hybrid DFT (HSE06) predicts that tetragonal CuIn5S8 (P-42m) has a theoretical least direct gap of 1.54 eV and a theoretical band gap with spin-orbit coupling of 1.52 eV. In the lab, CuIn5S8 (alloy, Fd-3m) shows a smallest direct gap of 1.62 eV (300 K, photoresponse edge of a surface barrier) and a band gap of 1.28 eV (300 K, photoresponse edge of a surface barrier).

hybrid DFT (HSE06) gives cubic LuAG (Ia-3d) a theoretical least direct gap of 6.65 eV, a theoretical band gap with spin-orbit coupling of 6.62 eV, a density of 6.70 g/cm³ and an energy above competing phases of -27 meV/atom. In experiments on it, the band gap is 7.0 eV (garnet), the optical gap is 7.5 eV (garnet, Ce3+-activated phosphor host) and the density is 6.67 g/cm³ (garnet).

DFT (r2SCAN) gives tetragonal Ba2MnGe2OS6 (P-421m) a theoretical least direct gap of 2.36 eV.

hybrid DFT (HSE06) gives orthorhombic AgMgInTe3 (C2221) a theoretical least direct gap of 1.64 eV and a theoretical band gap with spin-orbit coupling of 1.38 eV.

hybrid DFT (HSE06) gives layered LiCrO2 (R-3m) a theoretical least direct gap of 5.03 eV.

hybrid DFT (HSE06) predicts that orthorhombic YSc3O6 (Ibca) has a theoretical least direct gap of 5.79 eV.

hybrid DFT (HSE06) predicts that GdB2O4(OH) (P21/c) has a theoretical least direct gap of 6.94 eV and a theoretical band gap with spin-orbit coupling of 6.61 eV.

hybrid DFT (HSE06) gives wurtz-stannite Cu2CdSiSe4 a theoretical least direct gap of 1.57 eV and a theoretical band gap with spin-orbit coupling of 1.52 eV.